{"compound": "trigonal SnGe9Si2", "space_group": "No. 156", "method": "PBEsol", "lattice parameter along the a axis [angstrom]": 4.023, "unit-cell parameter c [angstrom]": 19.92}
{"compound": "hexagonal LaBr3", "space_group": "P63/m", "observed": "LaBr3 (P63/m): refractive index = 2.05 (Ce-doped)", "method": "PBEsol", "orientationally averaged electronic relative permittivity εr,∞": 4.648, "mean long-wavelength refractive index": 2.156, "birefringence (ne − no)": 0.105}
{"compound": "Ni2PdSb4", "space_group": "C2/m", "method": "PBEsol", "average volume per atom [Å^3/atom]": 19}
{"compound": "kesterite SnZnCu2Se4", "space_group": "No. 82", "system": "neutral Cu vacancy defect (site 1 of 2), 32-atom cell, chemical potentials of the pure elements", "method": "AM05", "remark": "doubtful: it includes the strain energy of another functional's geometry", "ΔEf [eV]": 0.6}
{"compound": "YGaAl2O6", "space_group": "R32", "method": "LDA", "conduction-band effective mass [mₑ]": 0.37}
{"compound": "ferruccite (NaBF4)", "system": "neutral F vacancy defect (site 2 of 2), periodic cell with 36 atoms", "method": "PBEsol", "calculated largest Eg near the Fermi energy [eV]": 5.051, "calculated energy gap between occupied and unoccupied states [eV]": 1.700}
{"compound": "trigonal Al4Ga2PAs5", "space_group": "No. 156", "system": "neutral As-on-Ga antisite (site 1 of 2), periodic cell with 36 atoms", "method": "r2SCAN", "calculated largest Eg near the Fermi energy [eV]": 0.473, "calculated energy gap between occupied and unoccupied states [eV]": 0.473}
{"compound": "PtSeTe", "system": "two-dimensional crystal", "method": "LDA", "near-Fermi-level density of states (DOS, window half-width ≈ 0.4 eV) [states/eV per atom]": 0.256}
{"compound": "orthorhombic NiPt2Co(110) surface", "space_group": "No. 47", "system": "slab thickness = 6.5 Å", "method": "PBE", "total magnetic moment per atom [μB per atom]": 0.9}
{"compound": "L12 MnNi3", "space_group": "No. 221", "observed": "volume = 11.60 Å³/atom (diffraction)", "method": "PET-OMat-S (machine-learned potential)", "average volume per atom [Å^3/atom]": 11}
{"compound": "trigonal Mn2SrP2(11-20) surface", "space_group": "No. 164", "system": "slab thickness = 3.8 Å", "method": "r2SCAN", "remark": "doubtful: it includes the strain energy of another functional's geometry", "surface energy γ [J/m²]": 0.8}
{"compound": "hexagonal MoSSe", "space_group": "No. 187", "system": "Sb atom occupying a Se lattice site, on 1 of 8 sublattice sites", "method": "PBE", "remark": "doubtful: it includes the strain energy of another functional's geometry", "energy of substitution [eV]": 1.9}
{"compound": "rhombohedral TaHfC2(11-20) surface", "space_group": "No. 166", "system": "slab thickness = 9.6 Å", "method": "PBEsol", "work function φ [eV]": 3.8}
{"compound": "MoTaS4", "space_group": "P-6m2", "system": "neutral Mo vacancy, 24-atom cell", "method": "r2SCAN+rVV10", "near-Fermi-level density of states (DOS, window half-width ≈ 0.4 eV) [states/eV per atom]": 0.660}
{"compound": "TiMoN2", "space_group": "P-6m2", "system": "(11-20) surface, 7.1 Å film", "method": "LDA", "work function φ [eV]": 4.3}
{"compound": "Sr2AgO4", "space_group": "I4/mmm", "system": "(001) surface, 12.5 Å film", "method": "LDA", "remark": "doubtful: it includes the strain energy of another functional's geometry", "surface energy γ [J/m²]": 0.9}
{"compound": "beta-TaNO", "space_group": "P21/c", "method": "LAK", "remark": "doubtful: it includes the strain energy of another functional's geometry", "E_f [eV per atom]": -2.2}
{"compound": "tetragonal Zn2Li2SbP", "space_group": "No. 115", "method": "PBEsol", "Debye temperature ΘD from the average sound velocity [K]": 365.5}
{"compound": "monoclinic ordered W0.625Mo0.375", "space_group": "No. 12", "system": "Re atom occupying a Mo lattice site (next to 4 Mo and 4 W), with 11.1% rhenium", "method": "PBEsol", "near-Fermi-level density of states (DOS, window half-width ≈ 0.4 eV) [states/eV per atom]": 0.564}
{"compound": "monoclinic NiPdSi2(001) surface", "space_group": "No. 4", "system": "slab thickness = 9.3 Å", "method": "PBE", "remark": "doubtful: it includes the strain energy of another functional's geometry", "surface energy γ [J/m²]": 0.6}
{"compound": "GeSiO4", "space_group": "C2", "system": "Ga substituting for Si, 1 in 6", "method": "r2SCAN", "cell spin magnetic moment [Bohr magnetons]": 1, "maximum atom-resolved spin moment [Bohr magnetons]": 0.189}
{"compound": "CoAgCu2", "space_group": "Pmm2", "system": "neutral C interstitial, 32-atom cell", "method": "PBEsol", "largest atomic shift in the host crystal [angstrom]": 0.380}
{"compound": "CuSe2", "space_group": "Pa-3", "method": "rVV10", "near-Fermi-level density of states (DOS, window half-width ≈ 0.4 eV) [states/eV per atom]": 0.564}
{"compound": "VGe3", "space_group": "Pm-3n", "system": "Si substituting for Ge, 16.7% Si", "method": "PBEsol", "near-Fermi-level density of states (DOS, window half-width ≈ 0.4 eV) [states/eV per atom]": 0.642, "near-EF spin polarization [%]": -24.33, "cell spin magnetic moment [Bohr magnetons]": 2.972, "maximum atom-resolved spin moment [Bohr magnetons]": 1.254}
{"compound": "orthorhombic ordered Sn0.5Ge0.5O2", "space_group": "No. 65", "system": "neutral Ge-on-Sn antisite, periodic cell with 24 atoms", "method": "HSE06@PBE", "calculated largest Eg near the Fermi energy [eV]": 2.490, "calculated energy gap between occupied and unoccupied states [eV]": 2.490}
{"compound": "rhombohedral SnHgN2(11-20) surface", "space_group": "No. 160", "system": "slab thickness = 5.4 Å", "method": "PBE", "electron affinity (EA) [eV]": 5.0}
{"compound": "trigonal SiC", "space_group": "No. 156", "system": "Bi atom occupying a Si lattice site (site 3 of 5), on 1 of 20 sublattice sites", "observed": "undoped SiC (4H, P63mc): band gap = 3.26 eV (300 K)", "method": "PBE", "calculated largest Eg near the Fermi energy [eV]": 1.649, "calculated energy gap between occupied and unoccupied states [eV]": 0.000}
{"compound": "orthorhombic Sn6W2Mo", "space_group": "No. 21", "method": "vdW-DF-cx", "remark": "doubtful: it includes the strain energy of another functional's geometry", "ΔH_mix relative to MoSn2 (P6222) and WSn2 (P6222) [meV/atom]": -2.711}
{"compound": "KYF4", "space_group": "R-3m", "observed": "KYF4 (phase not stated): density = 3.6 g/cm³", "method": "PBEsol", "lattice parameter along the a axis [angstrom]": 3.960, "unit-cell parameter c [angstrom]": 20.73, "density ρ [g/cm3]": 3.608, "⟨dNN⟩ [angstrom]": 2.286, "shortest interatomic distance d_min [angstrom]": 2.137}
{"compound": "tetragonal AlLaSi", "space_group": "No. 109", "system": "neutral La-on-Al antisite, 30-atom cell, chemical potentials of the pure elements", "method": "SevenNet-0 (machine-learned potential)", "ΔEf [eV]": 1.8}
{"compound": "NbW2CN2", "space_group": "P-6m2", "system": "(11-20) surface, 4.3 Å film", "method": "PBE", "work function φ [eV]": 4.2}
{"compound": "monoclinic B2NAs(010) surface", "space_group": "No. 12", "system": "slab thickness = 5.2 Å", "method": "PBE", "calculated E_gap [eV]": 0.3}